Computed values

Within HSE, NiAlLa$_{2}$O$_{6}$ (P4/mmm) is found to have a theoretical band gap of 0.0 eV.
Within LDA, SrTiO3 (Amm2) (-0.8% uniaxial strain along [100]) (remark: doubtful: the cell may not be fully relaxed) is found to have a theoretical band gap of 1.9 eV. Experimentally, unstrained SrTiO3 (Pm-3m) has a band gap of 3.2 eV (powder, photoelectrochemical photocurrent spectrum).
Within LDA, CaLi$_{2}$SiO$_{4}$ (P-3m1) is found to have a theoretical band gap of 0.0 eV.
ordered Hf$_{0.5}$Ti$_{0.5}$O$_{2}$ (P2$_{1}$) was studied in GGA-PBEsol, where its theoretical band gap equals 2.5 eV. Measurements on Hf0.5Ti0.5O2 (orthorhombic, Pbcn) find an optical gap of 3.42 eV (film, as deposited, indirect allowed transition, XPS Hf:Ti 0.48:0.52, optical absorption).
Within r²SCAN, BiVO4 (P-4m2) (at 20 GPa) is found to have a theoretical band gap of 0.0 eV.
V$_{3}$TiO$_{8}$ (P2/m) (under an applied pressure of 10 GPa) was studied in rSCAN, where its theoretical band gap equals 0.0 eV.
GdFeO3-type TiLaO$_{3}$ (+0.75% biaxial strain parallel to (001)) was studied in WC, where its theoretical band gap equals 0.0 eV. In the lab, unstrained TiLaO3 (Pnma) shows a band gap of 0.2 eV (300 K, optical conductivity).
Within HSE06@PBE, Cd$_{2}$CaP$_{2}$ (P-3m1) (+2% biaxial strain parallel to (0001)) is found to have a theoretical band gap of 1.3 eV. Experiment gives unstrained Cd2CaP2 (P-3m1) a band gap of 1.58 eV (powder, photoluminescence).
Within GGA-PBEsol, In2ClBr (P4/mmm) is found to have a theoretical band gap of 1.0 eV.
Within r²SCAN, Zn$_{2}$Pb$_{3}$SeTe$_{4}$ (C2/m) (under uniaxial strain of +1.6% in the [100] direction, other dimensions fixed) is found to have a theoretical band gap of 0.5 eV.
ordered In$_{0.2}$Sc$_{0.8}$N (R-3m) was studied in GGA-PBE, where its theoretical band gap equals 0.5 eV.
ordered Zn$_{0.5}$Hg$_{0.5}$Te (P-4m2) (+1% biaxial strain parallel to (001)) was studied in WC (remark: doubtful: the gap is so narrow that the bands may be crossed or inverted), where its theoretical band gap equals 0.1 eV.
Within HSE06@PBE, SnCd$_{2}$SiO$_{6}$ (R3) (-2.4% biaxial strain parallel to (10-10)) is found to have a theoretical band gap of 3.4 eV.
orthorhombic CrVO4 (Cmcm) was studied in PW91, where its theoretical band gap equals 0.8 eV. In the lab, it shows a band gap of 2.62 eV (orthorhombic CrVO4-type (phase III), powder, 300 K, optical absorption).
Within r²SCAN, α-FeF$_{3}$ (applied [11-20]–[1-100] shear of +3.38%) is found to have a theoretical band gap of 2.8 eV.
Within MS2, TiSiN$_{2}$O (P2$_{1}$) (+3% biaxial strain parallel to (001)) is found to have a theoretical band gap of 2.6 eV.